Simulation summary

TiSbCO5 (space group C2/m, monoclinic) was studied in r²SCAN+U+rVV10, where its volume equals 12.2 Å³ per atom.
Within r²SCAN+rVV10, K7Nb4Se12 (space group P-62m) is found to have a volume of 28.8 Å³ per atom.
Co2Rh (space group P63/mmc) was studied in DFT (r2SCAN), where its volume equals 12.0 Å³ per atom.
Sn2O (space group P4/nmm, tetragonal) was studied in r²SCAN+rVV10, where its volume equals 21.4 Å³ per atom.
Within r²SCAN+rVV10, RuNF2 (space group P2_1/c, monoclinic) is found to have a volume of 11.7 Å³ per atom.
YNiCoO4 (space group I-4m2, tetragonal) was studied in r²SCAN+U, where its volume equals 11.8 Å³ per atom.
LaYIrO5 (space group Cm) was studied in DFT (r2SCAN), where its volume equals 13.6 Å³ per atom.
CrVTe4 (space group P2/m) was studied in r²SCAN+rVV10, where its volume equals 25.5 Å³ per atom.
When V2O5 (Pmmn) is measured, the volume is 12.91 Å³/atom (diffraction). Within r²SCAN+rVV10, V2O5 (space group P321, trigonal) is found to have a volume of 17.3 Å³ per atom.
Within DFT (r2SCAN), LaYCrO6 (space group P-1, triclinic) is found to have a volume of 13.5 Å³ per atom.
monoclinic BiMnO3 (space group C2/c, monoclinic) was studied in r²SCAN+U, where its volume equals 12.5 Å³ per atom.
Cu2Be2GeO5 (space group P2/c) was studied in DFT (r2SCAN), where its volume equals 10.6 Å³ per atom.